According to rev-vdW-DF2, 3C-SiC (space group F-43m) has a bulk elastic modulus of 214 GPa. As measured, it has a bulk modulus of 220 GPa (β). According to HSEsol, NaI (space group Fm-3m) has a bulk elastic modulus of 17 GPa. Measurements on it find a bulk modulus of 15.1 GPa (rocksalt, 293 K). According to PET-MAD, Reuss's bound at 300 K, on a structure that the potential relaxed and DFT didn't, LaRu4Sb12 (space group Im-3) has a bulk elastic modulus of 80 GPa. In experiments on it, the bulk modulus is 98 GPa. According to B3LYP, Be (space group P63/mmc) has a bulk elastic modulus of 124 GPa. Experimentally, it has a bulk modulus of 110 GPa (hcp, 298 K, annealed). According to RPBE, Reuss's bound, as under hydrostatic pressure, VCeO4 (space group I41/amd) has a bulk elastic modulus of 75 GPa. When it is measured, the bulk modulus is 125 GPa (zircon, powder, 300 K, high-pressure synchrotron XRD). According to PBEsol, rutile FeF2 has a bulk elastic modulus of 108 GPa. In the lab, it shows a bulk modulus of 99.6 GPa (rutile, isothermal, converted from adiabatic, ultrasonic). At the PBE level, BiPdGd (space group F-43m) shows a bulk elastic modulus of 75 GPa. According to revPBE, rock-salt NbC (space group Fm-3m) has a bulk elastic modulus of 294 GPa. Measurements on it find a bulk modulus of 300 GPa (ultrasonic). According to r2SCANh, LiF has a bulk elastic modulus of 79 GPa. In the lab, it shows a bulk modulus of 67 GPa (298 K). At the rVV10 level, C14 Laves phase Cr2Ti shows a bulk elastic modulus of 199 GPa. Measurements on it find a bulk modulus of 159 GPa (C14). According to RPBE, ReB4 (space group P63/mmc) has a bulk elastic modulus of 300 GPa. According to HSEsol, AlB2-type VB2 (space group P6/mmm) has a bulk elastic modulus of 326 GPa. Experimentally, it has a bulk modulus of 262 GPa (high-pressure X-ray diffraction).